According to r2SCAN, double perovskite tricalcium tungstate has an average volume per atom of 12.8 A^3/atom. In the lab, Ca3WO6 (P21/c) shows a volume of 12.91 Å³/atom (diffraction). At the r2SCAN+rVV10 level, Cs2MgTiTe4 (C2/c) shows an average volume per atom of 41.3 A^3/atom. At the r2SCAN level, TaRu₇ (#187) shows an average volume per atom of 14.0 A^3/atom. According to r2SCAN+rVV10, Gd₂CoIrB₄ (#11) has an average volume per atom of 12.2 A^3/atom. At the r2SCAN+D4 level, 2H-molybdenum disulfide shows an average volume per atom of 18.2 A^3/atom. When it is measured, the volume is 17.73 Å³/atom (diffraction). According to r2SCAN+rVV10, Li₂MgSnSe₄ (#119) has an average volume per atom of 20.9 A^3/atom. According to r2SCAN, A15 Ti₃Sb has an average volume per atom of 17.9 A^3/atom. Measurements on it find a volume of 17.76 Å³/atom (diffraction). According to B3LYP, Ti₃SnO₈ (#10) has an average volume per atom of 12.1 A^3/atom.